Simulation summary

When vanadium nickel phosphide (V3Ni4P4) in Pm is calculated with r2SCAN, the cell volume per atom is 12.4 Å^3/atom.
When HfZr3Os4 intermetallic in I4/mmm is calculated with r2SCAN, the cell volume per atom is 17.4 Å^3/atom.
When NbCuBe4 intermetallic in F-43m is calculated with r2SCAN, the cell volume per atom is 10.4 Å^3/atom.
We ran r2SCAN on Ga2Zn7H2Te9 in Amm2 and found that its cell volume per atom is 27.8 Å^3/atom.
When lithium barium nitride (LiBaN) in P4_2/mmc is calculated with r2SCAN, the cell volume per atom is 20.6 Å^3/atom.
We ran r2SCAN+D4 on BiI2Br in Immm and found that its cell volume per atom is 41.0 Å^3/atom.
When YRu in Pm-3m is calculated with r2SCAN, the cell volume per atom is 19.5 Å^3/atom.
When thallium calcium fluoride (TlCaF3) in R-3 is calculated with HSE06, the cell volume per atom is 21.1 Å^3/atom.
When rubidium silver copper iodide (Rb2AgCuI4) in I-42m is calculated with r2SCAN, the cell volume per atom is 35.9 Å^3/atom.
When thallium lanthanum oxide (TlLaO2) in R3m is calculated with r2SCAN, the cell volume per atom is 19.6 Å^3/atom.
When Sr2PH in R-3m is calculated with r2SCAN+rVV10, the cell volume per atom is 26.0 Å^3/atom.
We ran HSE06 on platinum oxide (PtO2) in P-3m1 and found that its cell volume per atom is 14.1 Å^3/atom.
We ran r2SCAN on barium yttrium vanadium oxide (Ba2YVO6) in Amm2 and found that its cell volume per atom is 15.5 Å^3/atom.
When NbTaN2Cl2 in Pmm2 is calculated with r2SCAN, the cell volume per atom is 18.5 Å^3/atom.
We ran r2SCAN on Hf2TcIr intermetallic in P4/mmm and found that its cell volume per atom is 17.2 Å^3/atom.
When FeIr7 in P4/mmm is calculated with r2SCAN, the cell volume per atom is 14.0 Å^3/atom.
When rubidium gallium chromium iodide (Rb2GaCrI6) in P-1 is calculated with r2SCAN, the cell volume per atom is 39.6 Å^3/atom.
We ran r2SCAN+rVV10 on Au7AgCu2CoO2 in P3m1 and found that its cell volume per atom is 14.5 Å^3/atom.
We ran r2SCAN on rammelsbergite (NiAs2) in Pnnm and found that its cell volume per atom is 16.3 Å^3/atom. Experiment gives it a volume of 16.29 Å³/atom (diffraction).
We ran r2SCAN on Ag3Ir(CN)6 in C2/m and found that its cell volume per atom is 17.6 Å^3/atom.
We ran r2SCAN on thorium manganese aluminum silicide (ThMn2AlSi2) in Cmmm and found that its cell volume per atom is 16.4 Å^3/atom.
We ran r2SCAN+rVV10 on thallium cadmium chloride (TlCdCl3) in Pnma and found that its cell volume per atom is 25.7 Å^3/atom. Experiment gives TlCdCl3 (Pnma) a volume of 26.44 Å³/atom (diffraction).
When Tl3MoO4(HSeO3)·2H2O in P1 is calculated with r2SCAN+rVV10, the cell volume per atom is 15.2 Å^3/atom.
When strontium zinc antimonide (Sr3Zn3Sb4) in I-43d is calculated with r2SCAN+rVV10, the cell volume per atom is 26.3 Å^3/atom.